DFT results

crystal, symmetry, case, functional, atomic volume [Å³ per atom], expt.
β-cristobalite SiO₂, I4̄2d, at 4 GPa, Tersoff (force field), 15.1, SiO2 (P3221) at ambient pressure: volume 12.54 Å³/atom (diffraction)
ZrSiC₂, P3m1, -4.5% biaxial strain in the (0001) plane, MACE-MPA-0 (machine-learned potential), 12.9, -
LaPt₅, P6/mmm, -, revPBE, 19.3, volume 18.42 Å³/atom (diffraction)
TaNbN, P3m1, -, r2SCAN, 13.5, -
B2 RhAl, -, at 4.5 GPa, PBEsol, 12.9, -
211 MAX phase Ti₂AlC, -, -, PET-OMAD-S (machine-learned potential), 13.6, -
InAlN2, Pmc21, -, PBEsol, 12.8, -
zinc-blende GaP, F-43m, -1.5% biaxial strain in the (001) plane, PET-OMAD-S (machine-learned potential), 19.8, unstrained GaP (F-43m): volume 20.24 Å³/atom (diffraction)
HfTiSi, F4̄3m, -, PBEsol, 20.1, -
c-BP, -, -1.2% biaxial strain in the (001) plane, PBEsol+D3(BJ), 11.1, unstrained BP (F-43m): volume 11.77 Å³/atom (diffraction)
antiperovskite ZnCNi₃, -, -, PBEsol, 10.3, -
fergusonite LaNbO₄, -, at 4 GPa, PET-OMAD-S (machine-learned potential), 13.5, LaNbO4 (C2/c) at ambient pressure: volume 13.95 Å³/atom (diffraction)
2H-CuYO₂, -, -, revPBE, 16.0, -
BaClI, P4/nmm, -, PBE+D3(BJ), 35.8, -
B2 MgAg, -, -, EAM (force field), 19.7, volume 17.64 Å³/atom (diffraction)
Cs₂AgBiCl₆ double perovskite, Fm3̄m, -, r2SCAN, 31.5, "volume 31.43 Å³/atom (293 K, diffraction)"
SiSn, P-6m2, -1.6% biaxial strain in the (0001) plane, r2SCAN, 26.4, -
BeSO4, I-4, +2.4% biaxial strain in the (001) plane, PBEsol, 12.3, unstrained BeSO4 (I-4): volume 11.59 Å³/atom (diffraction)
cubic Mg₂Sn, -, +1.5% biaxial strain in the (001) plane, PBEsol, 26.1, unstrained Mg2Sn (Fm-3m): volume 25.80 Å³/atom (diffraction)
Ti₂CSn MAX phase, P6₃/mmc, -, r2SCAN, 14.9, -
zinc-blende ZnSe, F-43m, -, PBE, 23.6, volume 22.55 Å³/atom (diffraction)
ZrPtGe, F4̄3m, at 6 GPa, LDA, 18.1, "ZrPtGe (Pnma) at ambient pressure: volume 16.91 Å³/atom (295 K, diffraction)"
TiMoAlC, P63mc, -, r2SCAN, 13.4, -
purple plague (AuAl₂), Fm3̄m, at 7.5 GPa, r2SCAN, 17.1, AuAl2 (Fm-3m) at ambient pressure: volume 18.00 Å³/atom (diffraction)